First-principles data

compound & space group & system & theory & result & experiment \\
\hline
wolframite-type ScTaO$_{4}$ & - & -0.75% (010) biaxial strain & GGA-PBEsol & V/N 11 A^3/atom & - \\
Ca$_{3}$MgO$_{4}$ & Cmmm & -1.6% uniaxial deformation along [001] & rigid-ion Morse (force field) & V/N 13 A^3/atom & - \\
Ni$_{3}$Sn & P6$_{3}$/mmc & - & LDA & V/N 12 A^3/atom & volume 12.89 Å³/atom (diffraction) \\
GdScO$_{2}$ & R-3m & - & SCAN+rVV10 & net spin moment 1.8 μB per atom & - \\